| crystal | symmetry | system | theory | remark | average volume per atom [Å^3/atom] | expt. |
|---|---|---|---|---|---|---|
| ordered In₀.₅Ga₀.₂₅Al₀.₂₅Sb | P1, #1 | - | DFT (PBE) | - | 33 | - |
| BiLiCs₂Cl₆ | P4/mmm, #123 | - | DFT (PBEsol) | - | 31 | - |
| SnTiSr₂O₆ | I4/m, #87 | - | MACE-MPA-0 (machine-learned potential) | - | 13 | - |
| hcp magnesium | - | - | DFT (PBEsol) | - | 22 | volume 23.24 Å³/atom (diffraction) |
| Fe₂MoB₄ | Immm, #71 | (100)-plane biaxial strain: +0.75% | PET-OMat-S (machine-learned potential) | - | 8 | unstrained Fe2MoB4 (Immm): volume 8.47 Å³/atom (diffraction) |
| InRbCs₂F₆ | Fm3̄m, #225 | uniaxial strain ∥ [111]: -3% | PET-OMat-S (machine-learned potential) | - | 22 | - |
| AuAgCo₂ | P6̄m2, #187 | uniaxial strain ∥ [11̄00]: +0.75% | DFT (PBEsol) | - | 14 | - |
| LiAlSn2O6 | R3 | - | rigid-ion Morse (force field) | - | 11 | - |
| InAlSc₄N₆ | C2/m, #12 | - | DFT (PBE) | - | 11 | - |
| hcp Li | P63/mmc | - | DFT (PBEsol) | doubtful | 20 | volume 21.34 Å³/atom (78 K, diffraction) |
| AlSbO₄ (aluminum antimonate) | P3₁21, #152 | - | DFT (PBE) | - | 16 | - |
| zinc-blende AlP | F-43m | - | DFT-LDA | - | 20 | - |
| AlH3 | Pnnm | +2% uniaxial strain along [100] | RPBE | - | 10 | unstrained AlH3 (Pnnm): volume 9.52 Å³/atom (293 K, diffraction) |
| Nb₃Sr₂BaO₉ | P4/mmm, #123 | (001)-plane biaxial strain: -2.25% | PET-MAD-S 1.6 (machine-learned potential) | - | 13 | - |
| Pb₂Mo | P6₄22, #181 | - | DFT (PBE) | - | 23 | - |
| 1T-titanium diselenide | - | - | PBE+D3(BJ) | - | 20 | volume 21.60 Å³/atom (diffraction) |
| Re₃TaS₆Te₂ | P6̄m2, #187 | - | PBE+D3(BJ) | - | 19 | - |
| Sn₂AlAu | P3̄m1, #164 | - | DFT (PBEsol) | - | 23 | - |
| monoclinic CoSb2 | P21/c | +1% uniaxial strain along [100] | PET-MAD-S 1.6 (machine-learned potential) | - | 20 | - |
| Al₂W₃Nb₃ | Pmm2, #25 | - | DFT-LDA | - | 16 | - |
| Mn3Ru3Ge2 | Amm2 | - | r²SCAN+rVV10 | doubtful | 14 | - |
| LiGaO₂ (lithium gallate) | P4/mmm, #123 | - | DFT (PBEsol) | - | 8 | LiGaO2 (Pna21): volume 10.75 Å³/atom (diffraction) |
| ordered MoSe₁.₅Te₀.₅ | P3m1, #156 | (0001)-plane biaxial strain: +1.2% | SevenNet-0+D3(BJ) (machine-learned potential) | - | 22 | - |
| NbSeTe | P63mc | - | PBE+D3(BJ) | - | 23 | - |
| FeSb (iron monoantimonide) | P6₃/mmc, #194 | FM | DFT (PBE) | - | 17 | - |
| ZrCu | Pm3̄m, #221 | (111)-plane biaxial strain: +1% | PET-OMat-S (machine-learned potential) | - | 18 | - |
| In₃PSb₂ | I4̄m2, #119 | (001)-plane biaxial strain: +1% | DFT (PBE) | - | 33 | - |
| YNbO₄ (yttrium niobate) | Pmn2₁, #31 | - | MACE-MPA-0 (machine-learned potential) | - | 13 | YNbO4 (C2/c): volume 12.36 Å³/atom (diffraction) |
| ordered Ta₀.₂₅Nb₀.₇₅Co₃ | Pmm2, #25 | - | SevenNet-0 (machine-learned potential) | - | 12 | - |
| Sb₂Se₃ (antimony triselenide) | C2/m, #12 | - | DFT-LDA | - | 26 | Sb2Se3 (Pnma): volume 26.92 Å³/atom (diffraction) |
| Ru₃Sr₂BaO₉ | P4/mmm, #123 | uniaxial strain ∥ [100]: -2% | MACE-MPA-0 (machine-learned potential) | - | 13 | - |
| Fe3Ag3Sb2 | P4mm | - | MACE-MPA-0 (machine-learned potential) | - | 17 | - |